Simulation summary

CsAgH2 in Fd-3m by r2SCAN meta-GGA => volume per atom 20 Å³ per atom
Th3ON2Te3 in I4/mmm by r2SCAN+rVV10 => heat of formation -2.1 eV atom⁻¹
NbXeIBr4 in P-1, no spin by r2SCAN+rVV10 => bulk modulus B 8 GPa
MnGeO4 in I4_1md by r2SCAN+U+rVV10 => largest local moment 2.57 μ_B, μ_0M_s 0.00 T, E(lowest non-FM order) − E(FM) -15 meV per magnetic atom
BaAlBO4 in Cm by r2SCAN meta-GGA => volume per atom 14 Å³ per atom
BiCuF6 in P2_1/c by r2SCAN meta-GGA => volume per atom 15 Å³ per atom
KAsTe2 in C2/c by r2SCAN meta-GGA => volume per atom 39 Å³ per atom
BeAl2O4 in P-3m1 by PBE0 => magnetic moment per atom 0.0 μ_B/atom
NaSbBr6 in R3 by r2SCAN+rVV10 => calculated band gap 1.4 eV
AuIrS2 in R-3m by vdW-DF3-opt2 => magnetic moment per atom 0.0 μ_B/atom
U2Ag9Al8 in R-3m by DFT (PBE) => volume per atom 19 Å³ per atom
MnWO4 in F-43m by DFT (PBE) => largest local moment 3.83 μ_B, μ_0M_s 0.00 T, E(lowest non-FM order) − E(FM) -27.2 meV per magnetic atom; vs observed: MnWO4 (P2/c): ordered moment 4.6 μB (for Mn, at a low temperature, by neutron powder diffraction, on a polycrystal)